BaZn2InSn (P4/nmm)
functional: vdW-DF-C09
remark: doubtful: it includes the strain energy of another functional's geometry
heat of formation: -0.41 eV/atom

SrRu2O6 (P6_3/mcm)
functional: WC
remark: doubtful: it includes the strain energy of another functional's geometry
heat of formation: -1.60 eV/atom

InAl2As3 (Cmc2_1)
functional: r2SCAN
heat of formation: -0.55 eV/atom

Zr2Al3 (Fdd2)
functional: r2SCAN+rVV10
remark: doubtful: it includes the strain energy of another functional's geometry
heat of formation: -0.58 eV/atom
measured: formation enthalpy -270 kJ/mol, or -0.57 eV/atom (Knudsen effusion)

MgZrTiO5 (C2/m)
functional: WC
remark: doubtful: it includes the strain energy of another functional's geometry
heat of formation: -3.17 eV/atom

Au7Ag3 (C2/m)
functional: PET-MAD-S 1.6 (machine-learned potential)
heat of formation: -0.03 eV/atom

Ba2Mg2Ga (C2/c)
functional: PBEsol
heat of formation: -0.19 eV/atom

AlIn5Ga2Te4Se4 (Pm)
functional: rev-vdW-DF2
heat of formation: -0.38 eV/atom

VMo2 (Cmcm)
functional: r2SCAN
heat of formation: -0.12 eV/atom

Ga4SeS3Te2 (Cm)
functional: PBEsol
heat of formation: -0.54 eV/atom

HgTlF6 (P-1), two-dimensional structure, number of layers: 1
functional: rev-vdW-DF2
heat of formation: -1.39 eV/atom

Zn3Se2Te (I-4m2)
functional: PBEsol
heat of formation: -0.56 eV/atom

Li3MgRh4Zn4 (Cm)
functional: r2SCAN+SOC
remark: doubtful: it includes the strain energy of another functional's geometry
heat of formation: -0.30 eV/atom

MnFeB2 (Amm2)
functional: LDA
remark: doubtful: it includes the strain energy of another functional's geometry
heat of formation: -0.47 eV/atom

Hf3Ti2N5 (I4/mmm)
functional: PET-OMAD-S (machine-learned potential)
heat of formation: -1.93 eV/atom

Pt2CuZn (R-3m)
functional: r2SCAN
heat of formation: -0.32 eV/atom

Sc4Cu3AuGa4 (Pm)
functional: TM
remark: doubtful: it includes the strain energy of another functional's geometry
heat of formation: -0.58 eV/atom

SbPTe3 (C2/m)
functional: HSE06+D3(BJ)
remark: doubtful: it includes the strain energy of another functional's geometry
heat of formation: 0.07 eV/atom

Zr4Ni4LiAg (P4/m)
functional: PBEsol
heat of formation: -0.34 eV/atom

Pt6Pd5Ga (Immm)
functional: r2SCAN
heat of formation: -0.18 eV/atom

Co5Te6 (R-3)
functional: HSE06
remark: doubtful: it includes the strain energy of another functional's geometry
heat of formation: -0.02 eV/atom

Bi2Sb2AsP3 (Cm)
functional: HSE06
remark: doubtful: it includes the strain energy of another functional's geometry
heat of formation: 0.09 eV/atom

Be3Zn4Te7 (R3m)
functional: MS1
remark: doubtful: it includes the strain energy of another functional's geometry
heat of formation: -0.42 eV/atom

Au2InSn (R3m)
functional: HSE06
remark: doubtful: it includes the strain energy of another functional's geometry
heat of formation: -0.08 eV/atom

VMoPt12Pd2 (I4/mmm)
functional: HSE06
heat of formation: -0.28 eV/atom

La2Ni2Sn (P4/mbm)
functional: HSE06
remark: doubtful: it includes the strain energy of another functional's geometry
heat of formation: -0.59 eV/atom

RhNbO4 (P2/c)
functional: r2SCAN+D3(BJ)
heat of formation: -2.06 eV/atom

In2Al2PSb3 (Cmm2)
functional: MACE-MPA-0 (machine-learned potential)
heat of formation: -0.18 eV/atom

Ga5Al3As4Sb4 (Cm)
functional: HSE06
remark: doubtful: it includes the strain energy of another functional's geometry
heat of formation: -0.36 eV/atom

KICl2 (C2/c)
functional: SG4
heat of formation: -1.11 eV/atom

FeCoPd2AsP (I2_12_12_1)
functional: MACE-MPA-0 (machine-learned potential)
heat of formation: -0.45 eV/atom

Cu2ZnSnSeTe3 (Cm)
functional: GAM
remark: doubtful: it includes the strain energy of another functional's geometry
heat of formation: -0.12 eV/atom